First-principles data

Compound; Symmetry; System; observed; Theory; Theoretical energy band gap [eV]
Ni₃Si₂Sr; P6/mmm, #191; -; -; HISS; 0.0
As₂Li₂MgZn; P4̄m2, #115; -; -; mBJ; 2.0
AsCo₂Ni₂P; Imma, #74; -; -; r2SCAN; 0.0
MgO; Fm-3m; +1.5% shear strain between [001] and [110]; unstrained MgO (magnesia, Fm-3m): band gap = 7.8 eV; B1WC; 6.2
Ge₄IrPt₃Ti₄; P4̄3m, #215; -; -; HSE06; 0.0
Ag₂GeHgS₄; I4̄2m, #121; (001) biaxial strain, ε = -1%; -; DSH; 1.6
α-lithium magnesium nitride; F4̄3m, #216; -; LiMgN (alloy, Fm-3m): band gap = 3.2 eV (photoacoustic spectroscopy); PBE0@PBE; 4.2
copper germanide; Pm3̄m, #221; -; -; r2SCAN+SOC; 0.0
AlCaCu₂S₄; I4̄2m, #121; -; -; HSE06; 0.0
NSnTi₂; R3m, #160; -; -; HSE06; 0.0
V3Ag; Cmmm; -; -; LDA; 0.0
BeHg₃S₂Te₂; R3m, #160; using the BeCd₃S₂Te₂ cell parameters; -; HSEsol; 0.0